Relaxed structures from a DFT study of interstitial Pd in GeSe2 (I-42d)

They can include metastable forms and reference structures, such as a clean host or a free molecule. Learned potentials proposed many of the starting structures, and made any amorphous part.

A periodic cell (16 Ge, 1 Pd and 32 Se atoms, charge +1, net moment 1 μB), relaxed in DD-RSH-CAM with forces of up to 0.12 eV/Å left:
49
Lattice="-11.5864 0 0 0 -11.5864 0 -5.7932 -5.7932 9.6418" pbc="T T T"
Ge -5.854 -11.53 0.027
Ge -11.524 -5.846 0.057
Se -10.152 -10.116 1.203
Se -4.382 -10.141 1.215
Se -7.24 -7.274 1.201
Se -1.415 -7.243 1.231
Se -10.138 -4.316 1.195
Se -7.226 -1.481 1.173
Se -4.417 -4.478 1.307
Se -1.368 -1.323 1.291
Ge -11.588 -8.701 2.436
Ge -5.803 -8.693 2.426
Ge -11.561 -2.9 2.428
Ge -5.797 -2.873 2.425
Se -10.122 -13.046 3.608
Se -4.313 -13.044 3.578
Se -13.028 -10.118 3.643
Se -7.245 -10.122 3.625
Se -10.135 -7.275 3.626
Se -4.355 -7.28 3.632
Se -13.042 -4.308 3.591
Se -7.224 -4.307 3.623
Ge -14.479 -14.473 4.817
Ge -8.687 -8.695 4.824
Ge -2.902 -8.697 4.831
Ge -8.688 -2.891 4.811
Se -13.049 -13.039 6.022
Se -7.261 -13.048 6.023
Se -4.322 -10.156 6.022
Se -7.256 -7.265 6.047
Se -13.063 -7.238 6.015
Se -10.118 -4.347 5.992
Se -4.327 -4.337 5.997
Se -10.113 -10.124 6.057
Ge -14.481 -11.597 7.22
Ge -8.698 -11.609 7.209
Ge -14.485 -5.779 7.199
Ge -8.677 -5.773 7.185
Se -7.096 -10.238 8.341
Se -10.277 -7.14 8.32
Se -13.071 -15.925 8.427
Se -7.275 -15.937 8.436
Se -13.026 -10.179 8.424
Se -15.936 -7.192 8.411
Se -15.884 -13.035 8.463
Se -10.095 -13.022 8.468
Ge -17.345 -17.32 9.594
Ge -11.627 -11.64 9.614
Pd -8.683 -8.693 9.601

A periodic cell (16 Ge, 1 Pd and 32 Se atoms), relaxed in DD-RSH-CAM:
49
Lattice="-11.5864 0 0 0 -11.5864 0 -5.7932 -5.7932 9.6418" pbc="T T T"
Ge -0.096 -11.488 0
Ge -11.544 -5.775 0.074
Ge -5.848 -5.825 0.069
Se -7.191 -1.422 1.024
Se -4.444 -10.121 1.072
Se -10.153 -10.16 1.206
Se -4.423 -4.353 1.248
Se -10.142 -4.266 1.201
Se -1.475 -1.432 1.158
Se -7.29 -7.246 1.276
Se -1.291 -7.224 1.379
Ge -5.808 -2.796 2.342
Ge -5.891 -8.796 2.391
Ge -11.6 -2.824 2.383
Ge -11.446 -8.708 2.567
Se -10.206 -12.911 3.549
Se -4.403 -7.366 3.55
Se -7.377 -4.133 3.477
Se -4.375 -12.979 3.585
Se -7.247 -10.273 3.593
Se -13.037 -10.143 3.587
Se -13.05 -4.251 3.578
Se -9.925 -7.451 3.873
Ge -2.94 -14.438 4.773
Ge -8.771 -14.32 4.777
Ge -2.928 -8.746 4.767
Ge -8.417 -8.88 5.158
Se -7.2 -6.537 5.559
Se -4.403 -4.328 5.898
Se -13.092 -13.049 6.033
Se -4.342 -10.18 6.005
Se -13.141 -7.259 5.973
Se -10.193 -4.124 6.021
Se -7.296 -13.009 6.063
Se -10.141 -10.285 6.056
Pd -6.81 -8.443 6.915
Ge -14.632 -5.835 7.109
Ge -8.666 -5.546 7.125
Ge -14.499 -11.601 7.243
Ge -8.792 -11.688 7.32
Se -10.066 -7.124 8.213
Se -13.164 -16.009 8.311
Se -15.97 -12.999 8.444
Se -16.157 -7.205 8.354
Se -13.047 -10.195 8.453
Se -7.341 -15.786 8.556
Se -10.151 -13.089 8.623
Se -7.393 -10.212 8.589
Ge -11.586 -5.78 9.443

A periodic cell (16 Ge, 1 Pd and 32 Se atoms, charge +4), relaxed in DD-RSH-CAM with forces of up to 0.10 eV/Å left:
49
Lattice="-11.5864 0 0 0 -11.5864 0 -5.7932 -5.7932 9.6418" pbc="T T T"
Ge -11.463 -5.535 0.348
Se -1.352 -1.888 1.026
Se -4.39 -10.151 1.123
Se -7.45 -7.468 1.104
Se -7.109 -1.605 1.078
Se -10.211 -10.27 1.321
Se -1.392 -7.078 1.321
Se -4.385 -4.855 1.286
Se -9.929 -4.329 1.656
Ge -5.876 -8.783 2.321
Ge -5.571 -2.892 2.279
Ge -11.618 -8.704 2.446
Ge -11.555 -3.053 2.734
Se -4.146 -13.06 3.48
Se -4.475 -7.342 3.547
Se -6.926 -4.46 3.475
Se -13.105 -10.152 3.552
Se -7.286 -10.222 3.576
Se -9.895 -13.13 3.728
Se -10.199 -7.332 3.755
Se -13.025 -4.41 3.888
Ge -3.022 -8.753 4.752
Ge -8.549 -8.659 4.767
Ge -8.318 -3.171 4.812
Ge -14.539 -14.492 4.933
Se -13.16 -7.32 5.939
Se -7.372 -12.973 6.019
Ge -9.607 -12.237 6.04
Se -4.459 -10.186 5.952
Se -7.152 -7.184 5.963
Se -9.967 -4.351 5.983
Se -4.403 -4.322 6.106
Se -13.163 -13.033 6.177
Se -9.837 -9.938 6.43
Ge -14.613 -11.501 7.244
Ge -8.636 -5.864 7.23
Ge -14.499 -5.819 7.173
Se -13.005 -16 8.319
Se -10.142 -12.774 8.342
Se -13.149 -10.083 8.447
Se -10.131 -7.264 8.381
Se -16.186 -12.767 8.486
Se -15.861 -7.26 8.455
Se -7.308 -16.005 8.552
Pd -9.003 -10.651 8.698
Se -6.959 -9.347 8.973
Ge -11.585 -5.807 9.55
Ge -11.95 -11.691 9.628
Ge -17.311 -5.799 9.557

A periodic cell (16 Ge, 1 Pd and 32 Se atoms, charge +3, net moment 1 μB), relaxed in DD-RSH-CAM with forces of up to 0.10 eV/Å left:
49
Lattice="-11.5864 0 0 0 -11.5864 0 -5.7932 -5.7932 9.6418" pbc="T T T"
Ge -6.118 -5.88 0.063
Ge -11.19 -5.582 0.309
Se -1.232 -2.031 0.917
Se -7.214 -1.476 1.139
Se -10.212 -10.355 1.227
Se -4.447 -10.133 1.164
Se -7.47 -7.405 1.185
Se -1.244 -7.02 1.252
Se -4.58 -4.634 1.406
Se -9.715 -4.368 1.626
Ge -11.607 -8.808 2.364
Ge -5.92 -8.756 2.379
Ge -5.739 -2.736 2.435
Ge -11.353 -3.075 2.666
Se -4.099 -12.978 3.438
Se -13.16 -10.173 3.472
Se -4.466 -7.296 3.536
Se -7.317 -10.21 3.612
Se -10.204 -7.354 3.579
Se -10.127 -12.987 3.734
Se -12.986 -4.393 3.7
Se -7.049 -4.175 3.773
Ge -2.998 -8.719 4.714
Ge -14.433 -14.456 4.807
Ge -8.699 -8.71 4.766
Ge -8.643 -14.432 4.9
Se -4.389 -10.182 5.938
Se -13.096 -7.319 5.883
Se -13.042 -13 6.04
Se -10.305 -9.984 6.007
Se -7.286 -7.254 5.972
Se -4.302 -4.306 5.97
Se -10.095 -4.289 6.059
Se -7.343 -12.906 6.173
Ge -9.09 -11.64 7.029
Ge -14.43 -5.79 7.089
Ge -14.509 -11.546 7.161
Ge -8.728 -5.844 7.197
Se -13.023 -15.978 8.337
Se -15.852 -7.27 8.265
Se -16.055 -12.847 8.399
Se -13.091 -10.13 8.415
Se -10.171 -7.267 8.392
Se -7.3 -16.048 8.492
Se -10.179 -12.997 8.64
Se -6.812 -9.562 8.938
Pd -8.607 -11.165 9.344
Ge -5.729 -5.891 9.445
Ge -11.605 -5.805 9.565

A periodic cell (16 Ge and 32 Se atoms), relaxed in HSE06:
48
Lattice="-11.5864 0 0 0 -11.5864 0 -5.7932 -5.7932 9.6418" pbc="T T T"
Ge -11.581 -11.592 0.035
Ge -11.577 -5.8 0.041
Ge -5.788 -5.79 0.003
Ge -5.784 -0.014 0.004
Se -10.155 -10.158 1.248
Se -4.362 -10.148 1.206
Se -7.203 -7.258 1.21
Se -1.423 -7.248 1.236
Se -4.36 -4.362 1.223
Se -7.203 -1.466 1.21
Se -1.409 -1.463 1.243
Se -10.159 -4.362 1.257
Ge -11.585 -8.7 2.437
Ge -5.788 -8.71 2.418
Ge -5.779 -2.904 2.422
Ge -11.574 -2.906 2.461
Se -4.322 -13.073 3.621
Se -7.235 -10.124 3.631
Se -10.131 -7.278 3.638
Se -4.34 -7.284 3.619
Se -7.223 -4.32 3.639
Se -10.116 -13.064 3.652
Se -13.024 -10.125 3.651
Se -13.017 -4.325 3.674
Ge -14.491 -8.704 4.839
Ge -8.672 -8.694 4.838
Ge -14.489 -14.495 4.856
Ge -8.664 -14.49 4.858
Se -10.093 -10.152 6.038
Se -4.325 -10.155 6.045
Se -13.07 -7.259 6.047
Se -7.242 -7.256 6.048
Se -10.089 -4.36 6.05
Se -13.061 -13.051 6.06
Se -7.241 -13.048 6.064
Se -4.33 -4.361 6.052
Ge -14.482 -11.591 7.258
Ge -8.671 -11.593 7.253
Ge -14.488 -5.805 7.253
Ge -8.671 -5.813 7.253
Se -13.025 -15.968 8.443
Se -13.021 -10.154 8.434
Se -7.226 -15.968 8.454
Se -15.914 -13.009 8.483
Se -10.118 -13.011 8.461
Se -7.227 -10.177 8.47
Se -15.918 -7.222 8.483
Se -10.126 -7.237 8.451

A periodic cell (16 Ge and 32 Se atoms), relaxed in DD-RSH-CAM:
48
Lattice="-11.5864 0 0 0 -11.5864 0 -5.7932 -5.7932 9.6418" pbc="T T T"
Ge -11.574 -11.595 0.047
Ge -11.576 -5.781 0.046
Ge -5.782 -5.787 0.014
Ge -5.777 -0.006 0.008
Se -10.153 -10.139 1.241
Se -4.36 -10.141 1.21
Se -7.206 -7.244 1.204
Se -1.41 -7.243 1.235
Se -4.357 -4.35 1.223
Se -7.2 -1.452 1.213
Se -10.154 -4.35 1.259
Se -1.412 -1.451 1.253
Ge -11.577 -8.689 2.442
Ge -5.782 -8.687 2.407
Ge -5.775 -2.89 2.421
Ge -11.568 -2.888 2.459
Se -4.323 -13.066 3.629
Se -7.23 -10.102 3.615
Se -10.122 -7.27 3.642
Se -4.332 -7.274 3.618
Se -7.214 -4.3 3.644
Se -10.112 -13.054 3.651
Se -13.021 -10.104 3.655
Se -13.007 -4.314 3.669
Ge -14.492 -8.694 4.845
Ge -8.668 -8.69 4.843
Ge -14.475 -14.484 4.857
Ge -8.666 -14.474 4.854
Se -10.085 -10.142 6.039
Se -4.327 -10.142 6.05
Se -7.239 -7.25 6.045
Se -13.071 -7.246 6.045
Se -4.324 -4.344 6.046
Se -13.064 -13.036 6.07
Se -7.239 -13.039 6.067
Se -10.082 -4.347 6.053
Ge -14.487 -5.792 7.249
Ge -8.661 -5.802 7.249
Ge -14.481 -11.573 7.261
Ge -8.661 -11.576 7.254
Se -13.018 -15.969 8.442
Se -13.011 -10.155 8.443
Se -10.116 -7.217 8.448
Se -7.223 -15.976 8.472
Se -15.909 -12.99 8.492
Se -10.118 -12.992 8.451
Se -7.218 -10.159 8.467
Se -15.909 -7.21 8.48

A periodic cell (16 Ge, 1 Pd and 32 Se atoms), relaxed in HSE06:
49
Lattice="-11.5864 0 0 0 -11.5864 0 -5.7932 -5.7932 9.6418" pbc="T T T"
Ge -5.761 -6.049 0.11
Ge -0.148 -5.752 0.127
Pd -3.9 -3.15 0.292
Se -4.387 -10.156 1.16
Se -10.213 -10.147 1.219
Se -7.292 -7.464 1.219
Se -1.458 -1.428 1.226
Se -7.244 -1.287 1.194
Se -1.517 -7.268 1.318
Se -10.239 -4.334 1.261
Se -4.279 -5.066 1.665
Ge -5.511 -2.684 2.055
Ge -5.87 -8.862 2.457
Ge -11.63 -8.723 2.456
Ge -11.61 -2.84 2.464
Se -7.012 -4.112 3.352
Se -10.13 -13.025 3.64
Se -4.336 -12.894 3.632
Se -13.068 -10.175 3.645
Se -10.146 -7.323 3.643
Se -7.322 -10.262 3.681
Se -4.478 -7.448 3.749
Se -13.084 -4.216 3.68
Ge -8.548 -2.883 4.673
Ge -2.994 -14.379 4.843
Ge -14.506 -8.788 4.899
Ge -8.709 -8.759 4.853
Se -9.985 -4.398 5.836
Se -4.406 -4.346 5.942
Se -7.239 -7.327 6.043
Se -13.113 -7.239 5.996
Se -7.254 -13.031 6.052
Se -10.179 -10.157 6.063
Se -13.136 -13.057 6.163
Se -4.317 -10.159 6.206
Ge -8.785 -11.672 7.226
Ge -14.538 -5.75 7.158
Ge -8.653 -5.82 7.158
Ge -14.49 -11.594 7.424
Se -13.053 -15.869 8.254
Se -10.22 -13.174 8.308
Se -10.317 -7.172 8.276
Se -7.294 -15.975 8.44
Se -15.94 -7.174 8.421
Se -7.468 -10.157 8.529
Se -16.053 -12.957 8.57
Se -12.951 -10.265 8.658
Ge -5.821 -17.374 9.636
Ge -11.694 -17.268 9.562

A periodic cell (16 Ge, 1 Pd and 32 Se atoms, charge +1, net moment 1 μB), relaxed in DD-RSH-CAM:
49
Lattice="-11.5864 0 0 0 -11.5864 0 -5.7932 -5.7932 9.6418" pbc="T T T"
Ge -11.593 -11.565 0.02
Ge -5.786 -11.572 0.012
Ge -11.581 -5.817 0.036
Ge -5.798 -5.806 0.03
Se -10.156 -10.142 1.222
Se -4.361 -10.137 1.223
Se -7.225 -7.251 1.229
Se -1.428 -7.257 1.225
Se -4.378 -4.357 1.225
Se -10.164 -4.334 1.185
Se -1.426 -1.465 1.166
Se -7.211 -1.434 1.204
Ge -11.579 -8.693 2.419
Ge -5.792 -8.696 2.417
Ge -11.586 -2.889 2.401
Ge -5.797 -2.889 2.406
Se -4.334 -13.061 3.598
Se -10.139 -13.048 3.591
Se -13.015 -10.119 3.623
Se -10.128 -7.267 3.611
Se -4.355 -7.274 3.641
Se -13.032 -4.316 3.593
Se -7.251 -4.303 3.605
Se -7.213 -10.121 3.655
Ge -14.463 -8.686 4.806
Ge -8.699 -8.704 4.806
Ge -8.703 -2.886 4.803
Ge -2.887 -2.892 4.8
Se -7.316 -7.109 5.938
Se -13.034 -13.082 6.047
Se -7.274 -13.034 6.016
Se -4.267 -10.27 5.951
Se -10.143 -4.301 6.026
Se -4.315 -4.346 5.994
Se -10.127 -10.103 6.053
Se -13.047 -7.285 6.056
Ge -8.746 -11.635 7.195
Ge -14.426 -5.736 7.179
Ge -14.433 -11.648 7.282
Pd -5.784 -8.69 7.255
Ge -8.739 -5.73 7.262
Se -12.992 -15.933 8.419
Se -7.199 -15.943 8.404
Se -15.969 -13.023 8.424
Se -10.17 -13.027 8.44
Se -13.035 -10.176 8.461
Se -7.371 -10.221 8.537
Se -15.783 -7.155 8.533
Se -10.124 -7.203 8.456

A periodic cell (16 Ge, 1 Pd and 32 Se atoms, charge +1, net moment 1 μB), relaxed in r2SCAN+rVV10:
49
Lattice="-11.5864 0 0 0 -11.5864 0 -5.7932 -5.7932 9.6418" pbc="T T T"
Ge -5.787 -11.567 0.006
Ge -0.013 -11.573 0.02
Ge -11.572 -5.805 0.046
Ge -5.798 -5.809 0.032
Se -10.137 -10.143 1.213
Se -4.335 -10.136 1.21
Se -7.243 -7.254 1.231
Se -1.442 -7.243 1.236
Se -4.357 -4.352 1.22
Se -10.13 -4.326 1.198
Se -1.448 -1.466 1.18
Se -7.234 -1.426 1.202
Ge -11.579 -8.698 2.418
Ge -5.789 -8.704 2.413
Ge -11.584 -2.89 2.409
Ge -5.801 -2.886 2.4
Se -10.145 -13.025 3.606
Se -4.338 -13.037 3.595
Se -7.211 -10.154 3.642
Se -13.024 -10.142 3.62
Se -10.117 -7.262 3.612
Se -4.359 -7.256 3.637
Se -13.037 -4.332 3.6
Se -7.258 -4.319 3.599
Ge -8.705 -14.471 4.808
Ge -14.465 -8.682 4.806
Ge -8.683 -8.717 4.808
Ge -2.894 -2.888 4.799
Se -7.266 -7.125 5.95
Se -13.022 -13.061 6.03
Se -7.252 -13.04 6.023
Se -4.31 -10.25 5.969
Se -13.024 -7.278 6.045
Se -10.161 -4.314 6.019
Se -4.337 -4.342 5.995
Se -10.135 -10.105 6.057
Ge -8.738 -11.637 7.205
Ge -14.43 -5.739 7.174
Ge -14.442 -11.644 7.281
Pd -5.783 -8.688 7.258
Ge -8.736 -5.74 7.254
Se -13.004 -15.912 8.42
Se -7.201 -15.931 8.406
Se -15.971 -13.039 8.433
Se -10.135 -7.222 8.445
Se -10.163 -13.049 8.451
Se -13.036 -10.162 8.463
Se -7.354 -10.18 8.527
Se -15.801 -7.198 8.511
